Computed values

Task: estimate the r2SCAN result for a Sb dopant on a Ge site (Sb_Ge) (site 1 of 2) in SnGe2Si3N8 in #6 (1-in-4 replacement).
Answer: maximum site-projected spin moment 0.169 μ_B

Task: estimate the LDA+U result for theophrastite (H2NiO2).
Answer: maximum site-projected spin moment 1.702 μ_B
When it is measured, the ordered moment is 2 μB (beta, brucite type, powder, for Ni, neutron diffraction).

Q: What does PBE give for a neutral Al vacancy in La3Al2GaO9 in P-3m1 (45-atom cell)?
A: The maximum site-projected spin moment is 0.335 μ_B.

Task: estimate the LDA result for TiBr3 in #148.
Answer: maximum site-projected spin moment 0.740 μ_B

Q: What does PBEsol give for a neutral missing Zr atom (V_Zr) in TiZrMn2O6 in #146 (40-atom simulation cell) (remark: doubtful)?
A: The maximum site-projected spin moment is 3.770 μ_B.

Q: What does LDA give for a sheet of VSn4S10 in C2/m (1 layer)?
A: The maximum site-projected spin moment is 0.938 μ_B.

Q: What does AM05 give for the (100) face of Mn2Ba2OSe2F2 in #139 (thickness t = 8.5 Å)?
A: The maximum site-projected spin moment is 4.350 μ_B.

Q: What does rSCAN give for a neutral Cd-on-Te antisite (Cd_Te) in zinc-blende CdTe (32-atom simulation cell)?
A: The maximum site-projected spin moment is 0.160 μ_B.

Q: What does PBE give for Ge2Sn6PO15 in #25?
A: The maximum site-projected spin moment is 0.348 μ_B.

Q: What does PBE+U give for the (110) face of V2Mn2O7 in #12 (thickness t = 10.0 Å)?
A: The maximum site-projected spin moment is 4.549 μ_B.

Q: What does PBEsol give for the (100) surface of TiBrCl in P4/nmm (9.2 Å film)?
A: The maximum site-projected spin moment is 1.659 μ_B.

Task: estimate the HSE06 result for VSe2 in #164 (+1.5% biaxial strain in the (0001) plane).
Answer: maximum site-projected spin moment 1.447 μ_B

Task: estimate the PBE result for the (001) face of GdNaO2 in #141 (thickness t = 10.6 Å).
Answer: maximum site-projected spin moment 6.769 μ_B

Q: What does PBEsol give for Cr2CdSe4 in #141?
A: The maximum site-projected spin moment is 2.951 μ_B.

Q: What does PBE give for TiMnO3-I (remark: not the ground state)?
A: The maximum site-projected spin moment is 4.215 μ_B.
Measurements on TiMnO3 (R-3) find an ordered moment of 4.55 μB (trigonal, for Mn, 4.2 K).

Task: estimate the HSEsol result for VAsBr in #156.
Answer: maximum site-projected spin moment 1.239 μ_B

Q: What does PBEsol give for a C dopant on a N site (C_N) in Al3GaN4 in #215 (1-in-16 replacement)?
A: The maximum site-projected spin moment is 0.292 μ_B.

Task: estimate the r2SCAN result for Cd2Al3CrS8 in R-3m.
Answer: maximum site-projected spin moment 2.772 μ_B

Task: estimate the PBEsol result for MnZrO3 in R3c (remark: not the ground state).
Answer: maximum site-projected spin moment 4.292 μ_B

Q: What does PBEsol give for MnFe2Al in I4/mmm?
A: The maximum site-projected spin moment is 2.075 μ_B.

Q: What does optB88-vdW give for C substituting for N (next to 2 B) in a sheet of AlBN2 (1 in 16)?
A: The maximum site-projected spin moment is 0.660 μ_B.

Task: estimate the revTPSS result for VTiO4 in #11.
Answer: maximum site-projected spin moment 0.930 μ_B

Q: What does PBE+D3 give for a neutral S-on-Sb antisite (3-fold site) in Sb2SSeI2 in Pmn21 (24-atom cell)?
A: The maximum site-projected spin moment is 0.306 μ_B.

Q: What does r2SCAN+rVV10 give for a nanosheet of VCl3 in #148 (layer number N = 1)?
A: The maximum site-projected spin moment is 1.849 μ_B.